Task: estimate the revPBE result for (NH<sub>4</sub>)<sub>6</sub>Sb<sub>4</sub>(SO<sub>4</sub>)<sub>3</sub>F<sub>12</sub> (space group P3) (remark: it relaxed far from the starting structure).
Answer: E<sub>form</sub> -1.12 eV atom⁻¹

Q: What does BLYP give for fluorite-type praseodymium dihydride?
A: The E<sub>form</sub> is -0.60 eV atom⁻¹.
Experiment gives PrH2 (Fm-3m) a formation enthalpy of -49.8 kcal/mol (from dissociation pressures).

Q: What does rVV10 give for B2 YMg (space group Pm-3m)?
A: The E<sub>form</sub> is -0.11 eV atom⁻¹.
Experimentally, it has a formation enthalpy of -25.2 kJ/mol (powder).

Q: What does r2SCAN give for matlockite-type bismuth oxybromide?
A: The E<sub>form</sub> is -1.24 eV atom⁻¹.
Experiment gives BiOBr (P4/nmm) a formation enthalpy of -297 kJ/mol.

Q: What does rVV10 give for B2 YRh (space group Pm-3m)?
A: The E<sub>form</sub> is -0.86 eV atom⁻¹.
When it is measured, the formation enthalpy is -152.2 kJ/mol, or -0.7887 eV/atom (powder, direct synthesis calorimetry at 1473 K).

Task: estimate the PBEsol result for CaTa<sub>4</sub>O<sub>11</sub> (space group P6<sub>3</sub>22).
Answer: E<sub>form</sub> -3.02 eV atom⁻¹

Q: What does PBEsol give for CsTbCdSe<sub>3</sub> (space group Cmcm)?
A: The E<sub>form</sub> is -1.37 eV atom⁻¹.

Q: What does OFR2 give for alpha-germanium selenide?
A: The E<sub>form</sub> is -0.19 eV atom⁻¹.
Experiment gives it a formation enthalpy of -50.3 kJ/mol, or -0.261 eV/atom (298.15 K, fluorine combustion calorimetry).

Q: What does r2SCAN+D3 give for wurtzite-stannite Li<sub>2</sub>CdGeS<sub>4</sub>?
A: The E<sub>form</sub> is -1.01 eV atom⁻¹.

Task: estimate the r2SCAN, corrected for spin-orbit coupling result for cubic rubidium hexaiodotellurate.
Answer: E<sub>form</sub> -0.87 eV atom⁻¹

Q: What does BEEF-vdW give for Ta<sub>4</sub>AlC<sub>3</sub> (space group P6<sub>3</sub>/mmc)?
A: The E<sub>form</sub> is -0.49 eV atom⁻¹.

Q: What does HSE06 give for MgZn2-type ScFe<sub>2</sub>?
A: The E<sub>form</sub> is -0.07 eV atom⁻¹.

Q: What does r2SCAN-L give for stannite-type copper zinc germanium selenide?
A: The E<sub>form</sub> is -0.39 eV atom⁻¹.

Task: estimate the MACE-MPA-0 (a learned potential that was trained on PBE), at its own relaxed structure and not DFT's result for LaOs<sub>2</sub> (space group P6<sub>3</sub>/mmc).
Answer: E<sub>form</sub> -0.07 eV atom⁻¹

Q: What does RPBE give for Sr(OH)2 (space group Pnma) (remark: it relaxed far from the starting structure)?
A: The E<sub>form</sub> is -1.73 eV atom⁻¹.
Experiment gives Sr(OH)2 (Pnma) a formation enthalpy of -959 kJ/mol (298 K).

Task: estimate the RPBE result for ThCr2Si2-type BaPd<sub>2</sub>As<sub>2</sub> (space group I4/mmm).
Answer: E<sub>form</sub> -0.70 eV atom⁻¹

Q: What does HSEsol give for millerite (NiS) (space group R3m)?
A: The E<sub>form</sub> is -0.60 eV atom⁻¹.
Measurements on it find a formation enthalpy of -82 kJ/mol (millerite, 298.15 K).

Q: What does HSEsol give for rock-salt RbCl (space group Fm-3m)?
A: The E<sub>form</sub> is -2.09 eV atom⁻¹.
Experimentally, it has a formation enthalpy of -430.5 kJ/mol (298 K, thermochemical table).

Task: estimate the BEEF-vdW result for zvyagintsevite (Pd<sub>3</sub>Pb).
Answer: E<sub>form</sub> -0.29 eV atom⁻¹
Measurements on it find a formation enthalpy of -118.4 kJ/mol (high-temperature direct synthesis calorimetry).

Q: What does BEEF-vdW give for Pb3(B3O7)(NO3) (space group Pnma)?
A: The E<sub>form</sub> is -1.61 eV atom⁻¹.

Task: estimate the r2SCAN result for delafossite palladium cobaltate.
Answer: E<sub>form</sub> -1.07 eV atom⁻¹

Q: What does MS2 give for tungsten tetrachloride (space group C2/m)?
A: The E<sub>form</sub> is -0.87 eV atom⁻¹.
Measurements on WCl4 (C2/m) find a formation enthalpy of -443.1 kJ/mol (298 K).

Task: estimate the LDA result for cotunnite-type barium hydride.
Answer: E<sub>form</sub> -0.65 eV atom⁻¹
Experiment gives it a formation enthalpy of -40.96 kcal/mol (298 K).

Task: estimate the HSEsol result for europium iron garnet (space group Ia-3d).
Answer: E<sub>form</sub> -2.35 eV atom⁻¹